Simulation summary

| crystal | space group | case | method | remark | result | observed |
|---|---|---|---|---|---|---|
| CsVI3 | P63/mmc | - | LDA+U | not the ground state | total magnetic moment per atom 0.6 μB/atom | - |
| Cd3ZnSe2Te2 | Amm2 | - | DFT (LDA) | doubtful: the gap is so narrow that the bands may be inverted | electron effective mass m* 0.03 m0 | - |
| BaYTe2 | P4/mmm | - | DFT-PBEsol | - | B_0 47 GPa | - |
| HfTiMoNi | P4mm | - | DFT-PBEsol | - | E_f -0.3 eV/atom | - |
| Na2ThSnS4 | P2/m | - | DFT-HSE06 | - | density 4.418 g/cc; average distance from each atom to its closest neighbor 2.837 Å; a-axis length 6.989 Å; b 4.139 Å; c-axis lattice parameter 7.229 Å; ∠(a, c) of the conventional cell 109.4 ° | - |
| RuCuAl | P4/nmm | - | DFT-HSE06 | - | N(E) within ~0.2 eV of E_F 0.418 states/eV per atom | - |
| SrNiSi | P4/nmm | +1% biaxial strain in the (001) plane | CHGNet 0.3.0 (machine-learned potential) | doubtful: it relaxed to a cell whose proportions differ from the given one's by over 8% | min. optical phonon freq. at Γ (imag. as negative) -102.6 1/cm | - |
| SrTe | P63/mmc | at 1.5 GPa | DFT (LDA) | - | calculated energy gap 1.5 eV | SrTe (Fm-3m) at ambient pressure: smallest direct gap = 3.6 eV (optical spectroscopy) |
| Cd3Hg3Se2S4 | Cm | - | Stillinger-Weber (force field) | - | Hill-averaged shear modulus G_H 29.28 GPa; Young's modulus E in the Hill approximation 75.74 GPa; highest phonon frequency at q = 0 for the cell used in the calculation 354.3 1/cm; Poisson's ratio (Hill) 0.293; polycrystalline longitudinal elastic wave velocity v_l 3.910 km s⁻¹; aggregate shear-wave velocity V_S 2.115 km s⁻¹ | - |
| MgLa2GeO6 | R-3 | at 15 GPa | DFT-HSE06 | without LO-TO splitting | highest optical phonon frequency at Γ 821 1/cm | - |
| ZnAlPSe | R3m | +0.8% biaxial strain in the (0001) plane | DFT-r2SCAN | - | (0001) out-of-plane strain -0.412 % | - |
| YFBr2 | P63/mmc | - | rVV10 | - | calculated energy gap 3.5 eV | - |
| CaAuO2 | C2/m | - | DFT-PBEsol | - | E_f -1.6 eV/atom | - |
| BaZnO2 | Cmcm | - | DFT-r2SCAN | - | volume 15 A^3/atom | BaZnO2 (P3121): volume = 16.84 Å³/atom (diffraction) |
| LaIrSiO | P4/nmm | - | optB88-vdW | - | N(E) within ~0.2 eV of E_F 0.193 states/eV per atom | - |
| LiTaPtHg | F-43m | - | HSE12s | - | B_0 174 GPa | - |